Calculated properties

With r²SCAN, we obtain for Pd3NiS4 (palladium nickel sulfide) (space group P4_2/m) (remark: doubtful: the gap is so narrow that the bands may be inverted) a direction-averaged hole mass mh (harmonic mean) of 0.788 mₑ.
Calculations on neutral antisite cobalt on the platinum sublattice in Co2Pt intermetallic (space group Pnma) (24-atom host supercell) with GGA-PBEsol yield a near-Fermi-level density of states (DOS, window half-width ≈ 0.4 eV) of 1.110 states/eV per atom, a near-EF spin polarization of -56.64 %, a total spin moment per cell of 32.36 μ_B and a largest atomic spin magnetic moment of 1.817 μ_B.
With r²SCAN, we obtain for the (110) surface of MoMnAs (space group F-43m) (9.9 Å film) (remark: doubtful) a WF of 4.35 eV.
Calculations on La2Pt4AgGa3 intermetallic (space group P-4m2) with GGA-PBEsol yield a near-Fermi-level density of states (DOS, window half-width ≈ 0.4 eV) of 0.531 states/eV per atom.
Calculations on a two-dimensional (2D) nanosheet of Hf2VSnS8 (hafnium vanadium tin sulfide) (space group P2/m) (thickness of 2 layers) with r²SCAN yield a magnetic moment of 0.08 μ_B/atom.
Calculations on a neutral hafnium vacancy (site 3 of 4) in C3 Hf4 N3 Zr2 (space group Pmm2) (24-atom supercell, referenced to the pure elements) with GGA-PBEsol yield a formation energy E_f of 6.76 eV.
Calculations on the (10-10) surface of ZrCuAl (space group P-62m) (22.7 Å film) with HSEsol yield a computed band gap Eg of 0.00 eV.
Calculations on the (10-10) surface of Fe3As (iron arsenide) (space group P6_3/mmc) (d_slab = 4.3 Å) with PBEsol+SOC yield a magnetic moment of 1.66 μ_B/atom.
With r²SCAN, we obtain for CaCo2In9 intermetallic (space group P6/mmm) a near-Fermi-level density of states (DOS, window half-width ≈ 0.4 eV) of 0.310 states/eV per atom.
Calculations on the (100) surface of BaAuNiSn2 intermetallic (space group P4/nmm) (d_slab = 9.4 Å) with GGA-PBEsol yield a surface energy σ of 0.82 J m-2.
Calculations on Pt substituting for Mo in La2MoO6 (space group I41/acd) (1 in 4) with M05 (remark: doubtful) yield a computed largest spacing between adjacent energy levels near the Fermi level of 2.299 eV. Measurements on La2MoO6 (I41/acd) find an optical gap of 3.65 eV (at an unstated temperature, by reflection spectroscopy, on a powder).
With PBEsol+DMFT, we obtain for vanadium incorporated on the nickel sublattice in LaNiO3 (lanthanum nickel oxide) (space group R-3c) (on 1 of 8 sublattice sites) a largest local d moment surviving at long times in the paramagnet of 1.591 μ_B and an instantaneous d-shell moment (maximum over sites) of 1.741 μ_B.
With optB88-vdW, we obtain for Cd1 Mg3 S3 Se1 (space group Amm2) an average electron effective mass of 0.20 mₑ.
Calculations on neutral antisite tantalum on the molybdenum sublattice in C1 Mo1 N1 Ta1 (space group P-3m1) (32-atom host supercell) with WC yield a near-Fermi-level density of states (DOS, window half-width ≈ 0.4 eV) of 0.306 states/eV per atom.
Calculations on the (11-20) surface of YNi2In intermetallic (space group R-3m) (d_slab = 4.4 Å) with r²SCAN yield a near-Fermi-level density of states (DOS, window half-width ≈ 0.2 eV) of 0.607 states/eV per atom.
Calculations on neutral antisite boron on the nitrogen sublattice in magnesium boronitride (space group P6_3/m) (28-atom host supercell) with rMS-RPBEl yield a total spin moment per cell of 2 μ_B and a largest atomic spin magnetic moment of 0.500 μ_B.
Calculations on calcium incorporated on the titanium sublattice in α-TiCr2 (on 1 of 8 sublattice sites) with r2SCAN+rVV10 yield a near-Fermi-level density of states (DOS, window half-width ≈ 0.4 eV) of 0.862 states/eV per atom.
With MS-B86bl, we obtain for the (10-10) surface of BaPd2Au (space group R-3m) (5.3 Å film) a WF of 3.23 eV.
With GGA-PBEsol, we obtain for TiPt6Ga intermetallic (space group P4/mmm) a near-Fermi-level density of states (DOS, window half-width ≈ 0.4 eV) of 0.475 states/eV per atom.
Calculations on a two-dimensional (2D) nanosheet of Se1 Te2 (space group R3m) (thickness of 2 layers) with vdW-DF-C09 yield a direction-averaged hole mass mh (harmonic mean) of 0.742 mₑ.
With HSE, we obtain for the (100) surface of TiW4 intermetallic (space group I4/m) (d_slab = 10.6 Å) a near-Fermi-level density of states (DOS, window half-width ≈ 0.2 eV) of 0.523 states/eV per atom.
With r2SCAN+rVV10, we obtain for nitrogen incorporated on the oxygen sublattice (site 4 of 4) in O8 Si3 Ti1 (space group P2/m) (N doping level: 6.25%) a total spin moment per cell of 1 μ_B and a largest atomic spin magnetic moment of 0.599 μ_B.
Calculations on the (10-10) surface of CrPdP (space group P-62m) (10.9 Å film) with HSE yield a magnetic moment of 1.09 μ_B/atom.
With r²SCAN, we obtain for La2InGe2 (lanthanum indium germanide) (space group P4/mbm) a ΔHf of -0.87 eV/atom.